First-principles data

| Formula | Space group | System | experiment | Method | Remark | Result |
|---|---|---|---|---|---|---|
| RuSn4 | P3121 | - | - | r2SCAN | - | elastic constant C33 162.8 GPa; elastic constant C44 45.88 GPa; Poisson's ratio (Hill average) 0.295; longitudinal speed of sound in a polycrystal 4.053 km/s; transverse speed of sound in a polycrystal 2.184 km/s; elastic Debye temperature 254.7 K |
| trigonal Mn3Fe2Ni | P3m1, trigonal | - | - | PET-OMat-S (machine-learned potential) | - | formation energy 0.03 eV/atom |
| monoclinic Cs2InSb | P21/m, monoclinic | - | - | PBEsol | doubtful: the gap is so narrow that the bands may be inverted | mean electron effective mass 0.54 m_e |
| TaTi2S2Se4 | Cm | - | - | r2SCAN+D3(BJ) | - | shortest distance from Ta to its first shell of neighbours 2.430 Å; longest distance from Ta to its first shell of neighbours 2.591 Å |
| orthorhombic Cu2CdSiS4 | Pmn21, orthorhombic | at 2.5 GPa | - | HSE12 | - | onset of strong absorption (10 per μm) 4.270 eV; reflectance at 589 nm 18.70 %; refractive index at 589 nm 2.524; extinction coefficient at 589 nm 0.000; refractive index at 193 nm 2.628; extinction coefficient at 193 nm 1.208 |
| trigonal ordered Mg0.25Cd0.75Se0.5Te0.5 | P3m1, trigonal | - | - | r2SCANh | - | theoretical smallest direct gap 1.492 eV |
| orthorhombic CaNi2Pd2Pb6 | Amm2, orthorhombic | - | - | PET-OMat-S (machine-learned potential) | without LO-TO splitting | highest zone-center phonon frequency 150 cm-1 |
| NiSi | C2 | - | NiSi (Pnma): formation enthalpy = -86.3 kJ/mol | r2SCAN | - | formation energy -0.23 eV/atom |